Simulation summary

| formula | space group | observed | theory | remark | result |
|---|---|---|---|---|---|
| chalcopyrite LiAlTe2 | - | - | r2SCAN+rVV10 | - | κph,a (300 K, r2SCAN BTE) 5.61 W/m·K; r2SCAN lattice thermal conductivity κL in the b direction at 300 K from the phonon Boltzmann equation 5.61 W/m·K; r2SCAN BTE lattice thermal conductivity along c at 300 K 7.56 W/m·K; MFP below which phonons contribute 50% of κ_lat at 300 K (r²SCAN, BTE) 78.9 nm; isotopically pure average lattice thermal conductivity at 300 K (r2SCAN, BTE) 6.52 W/m·K; relative weight of four-phonon processes in the scattering of heat-conducting phonons at 300 K from r2SCAN with van der Waals interactions 15.4 % |
| CuCd2InSe4 | No. 121 | - | r²SCAN | - | κph,a (300 K, r2SCAN BTE) 6.02 W/m·K; r2SCAN lattice thermal conductivity κL in the b direction at 300 K from the phonon Boltzmann equation 6.02 W/m·K; r2SCAN BTE lattice thermal conductivity along c at 300 K 5.92 W/m·K; MFP below which phonons contribute 50% of κ_lat at 300 K (r²SCAN, BTE) 179.3 nm; isotopically pure average lattice thermal conductivity at 300 K (r2SCAN, BTE) 6.05 W/m·K; four-phonon contribution to the total scattering rate of heat-carrying phonons at 300 K (BTE, r2SCAN) 24.5 % |
| Cu2CdSnTe2S2 | No. 42 | - | r²SCAN | without scattering by electrons | κph,a (300 K, r2SCAN BTE) 4.19 W/m·K; r2SCAN lattice thermal conductivity κL in the b direction at 300 K from the phonon Boltzmann equation 3.65 W/m·K; r2SCAN BTE lattice thermal conductivity along c at 300 K 2.84 W/m·K; isotopically pure average lattice thermal conductivity at 300 K (r2SCAN, BTE) 3.59 W/m·K; lattice thermal conductivity along the most conductive direction at 300 K (BTE, r2SCAN) 4.19 W/m·K |
| AuIrSe4 | No. 10 | - | r²SCAN | - | κph,a (300 K, r2SCAN BTE) 7.64 W/m·K; r2SCAN lattice thermal conductivity κL in the b direction at 300 K from the phonon Boltzmann equation 34.26 W/m·K; r2SCAN BTE lattice thermal conductivity along c at 300 K 10.50 W/m·K; MFP below which phonons contribute 50% of κ_lat at 300 K (r²SCAN, BTE) 73.4 nm; isotopically pure average lattice thermal conductivity at 300 K (r2SCAN, BTE) 18.09 W/m·K; four-phonon contribution to the total scattering rate of heat-carrying phonons at 300 K (BTE, r2SCAN) 4.8 % |
| Tb2CTe | No. 194 | - | r²SCAN | without scattering by electrons; metallic, and in good metals electrons carry most of the heat; the lattice part leaves out scattering by electrons, so may be too high | κph,a (300 K, r2SCAN BTE) 5.70 W/m·K; r2SCAN lattice thermal conductivity κL in the b direction at 300 K from the phonon Boltzmann equation 5.70 W/m·K; r2SCAN BTE lattice thermal conductivity along c at 300 K 5.42 W/m·K; isotopically pure average lattice thermal conductivity at 300 K (r2SCAN, BTE) 5.74 W/m·K; lattice thermal conductivity along the most conductive direction at 300 K (BTE, r2SCAN) 5.70 W/m·K |
| MgZn7O8 | No. 156 | - | r²SCAN | - | κph,a (300 K, r2SCAN BTE) 27.21 W/m·K; r2SCAN lattice thermal conductivity κL in the b direction at 300 K from the phonon Boltzmann equation 27.21 W/m·K; r2SCAN BTE lattice thermal conductivity along c at 300 K 32.10 W/m·K; MFP below which phonons contribute 50% of κ_lat at 300 K (r²SCAN, BTE) 152.3 nm; isotopically pure average lattice thermal conductivity at 300 K (r2SCAN, BTE) 31.23 W/m·K; four-phonon contribution to the total scattering rate of heat-carrying phonons at 300 K (BTE, r2SCAN) 10.0 % |
| BiAs2S4 | P1 | - | r2SCAN+rVV10 | - | κph,a (300 K, r2SCAN BTE) 0.60 W/m·K; r2SCAN lattice thermal conductivity κL in the b direction at 300 K from the phonon Boltzmann equation 0.67 W/m·K; r2SCAN BTE lattice thermal conductivity along c at 300 K 0.57 W/m·K; MFP below which phonons contribute 50% of κ_lat at 300 K (r²SCAN, BTE) 16.7 nm; isotopically pure average lattice thermal conductivity at 300 K (r2SCAN, BTE) 0.60 W/m·K; four-phonon contribution to the total scattering rate of heat-carrying phonons at 300 K (BTE, r2SCAN) 11.4 % |
| SrSiO3 | No. 166 | - | r²SCAN | - | κph,a (300 K, r2SCAN BTE) 7.60 W/m·K; r2SCAN lattice thermal conductivity κL in the b direction at 300 K from the phonon Boltzmann equation 7.60 W/m·K; r2SCAN BTE lattice thermal conductivity along c at 300 K 9.11 W/m·K; MFP below which phonons contribute 50% of κ_lat at 300 K (r²SCAN, BTE) 23.7 nm; isotopically pure average lattice thermal conductivity at 300 K (r2SCAN, BTE) 8.14 W/m·K; four-phonon contribution to the total scattering rate of heat-carrying phonons at 300 K (BTE, r2SCAN) 7.6 % |
| Hg3BeS4 | No. 121 | - | r²SCAN | - | κph,a (300 K, r2SCAN BTE) 0.65 W/m·K; r2SCAN lattice thermal conductivity κL in the b direction at 300 K from the phonon Boltzmann equation 0.65 W/m·K; r2SCAN BTE lattice thermal conductivity along c at 300 K 0.51 W/m·K; MFP below which phonons contribute 50% of κ_lat at 300 K (r²SCAN, BTE) 9.1 nm; isotopically pure average lattice thermal conductivity at 300 K (r2SCAN, BTE) 0.60 W/m·K; four-phonon contribution to the total scattering rate of heat-carrying phonons at 300 K (BTE, r2SCAN) 39.0 % |
| Ba5Nb4O15 | No. 164 | - | r²SCAN | - | κph,a (300 K, r2SCAN BTE) 2.92 W/m·K; r2SCAN lattice thermal conductivity κL in the b direction at 300 K from the phonon Boltzmann equation 2.92 W/m·K; r2SCAN BTE lattice thermal conductivity along c at 300 K 2.03 W/m·K; MFP below which phonons contribute 50% of κ_lat at 300 K (r²SCAN, BTE) 21.9 nm; isotopically pure average lattice thermal conductivity at 300 K (r2SCAN, BTE) 2.63 W/m·K; four-phonon contribution to the total scattering rate of heat-carrying phonons at 300 K (BTE, r2SCAN) 9.0 % |
| chalcopyrite ZnSiAs2 | I-42d | thermal conductivity 14 W/(m K) (300 K), thermal conductivity 0.14 W/(cm K), or 14 W/(m K) (300 K) | r²SCAN | - | κph,a (300 K, r2SCAN BTE) 22.56 W/m·K; r2SCAN lattice thermal conductivity κL in the b direction at 300 K from the phonon Boltzmann equation 22.56 W/m·K; r2SCAN BTE lattice thermal conductivity along c at 300 K 20.90 W/m·K; MFP below which phonons contribute 50% of κ_lat at 300 K (r²SCAN, BTE) 255.8 nm; isotopically pure average lattice thermal conductivity at 300 K (r2SCAN, BTE) 22.89 W/m·K; four-phonon contribution to the total scattering rate of heat-carrying phonons at 300 K (BTE, r2SCAN) 10.0 % |
| Ga2BiAs | No. 122 | - | r2SCAN+rVV10 | without scattering by electrons | κph,a (300 K, r2SCAN BTE) 11.40 W/m·K; r2SCAN lattice thermal conductivity κL in the b direction at 300 K from the phonon Boltzmann equation 11.40 W/m·K; r2SCAN BTE lattice thermal conductivity along c at 300 K 10.40 W/m·K; isotopically pure average lattice thermal conductivity at 300 K (r2SCAN, BTE) 11.12 W/m·K; lattice thermal conductivity along the most conductive direction at 300 K (BTE, r2SCAN) 11.40 W/m·K |
| cuprite (Cu2O) | - | thermal conductivity 0.0558 W/(cm K) (299.6 K, 99.96% pure, large single crystal) | r2SCAN+rVV10 | - | κph,a (300 K, r2SCAN BTE) 3.48 W/m·K; r2SCAN lattice thermal conductivity κL in the b direction at 300 K from the phonon Boltzmann equation 3.48 W/m·K; r2SCAN BTE lattice thermal conductivity along c at 300 K 3.48 W/m·K; MFP below which phonons contribute 50% of κ_lat at 300 K (r²SCAN, BTE) 5.8 nm; isotopically pure average lattice thermal conductivity at 300 K (r2SCAN, BTE) 3.52 W/m·K; four-phonon contribution to the total scattering rate of heat-carrying phonons at 300 K (BTE, r2SCAN) 26.4 % |
| LaY3S6 | P21/m | - | r2SCAN+rVV10 | - | κph,a (300 K, r2SCAN BTE) 2.87 W/m·K; r2SCAN lattice thermal conductivity κL in the b direction at 300 K from the phonon Boltzmann equation 5.13 W/m·K; r2SCAN BTE lattice thermal conductivity along c at 300 K 3.64 W/m·K; MFP below which phonons contribute 50% of κ_lat at 300 K (r²SCAN, BTE) 40.8 nm; isotopically pure average lattice thermal conductivity at 300 K (r2SCAN, BTE) 3.89 W/m·K; four-phonon contribution to the total scattering rate of heat-carrying phonons at 300 K (BTE, r2SCAN) 3.7 % |
| SrGeOSe2 | No. 19 | - | r2SCAN+rVV10 | - | κph,a (300 K, r2SCAN BTE) 1.26 W/m·K; r2SCAN lattice thermal conductivity κL in the b direction at 300 K from the phonon Boltzmann equation 0.69 W/m·K; r2SCAN BTE lattice thermal conductivity along c at 300 K 0.74 W/m·K; MFP below which phonons contribute 50% of κ_lat at 300 K (r²SCAN, BTE) 6.3 nm; isotopically pure average lattice thermal conductivity at 300 K (r2SCAN, BTE) 0.91 W/m·K; four-phonon contribution to the total scattering rate of heat-carrying phonons at 300 K (BTE, r2SCAN) 9.9 % |
| wurtzite GaAs | P63mc | GaAs (F-43m): thermal conductivity 0.46 W/(cm K) (300 K), thermal conductivity 0.46 W/(cm K) (high resistivity) | r²SCAN | - | κph,a (300 K, r2SCAN BTE) 38.52 W/m·K; r2SCAN lattice thermal conductivity κL in the b direction at 300 K from the phonon Boltzmann equation 38.52 W/m·K; r2SCAN BTE lattice thermal conductivity along c at 300 K 36.54 W/m·K; MFP below which phonons contribute 50% of κ_lat at 300 K (r²SCAN, BTE) 144.0 nm; isotopically pure average lattice thermal conductivity at 300 K (r2SCAN, BTE) 38.71 W/m·K; four-phonon contribution to the total scattering rate of heat-carrying phonons at 300 K (BTE, r2SCAN) 10.0 % |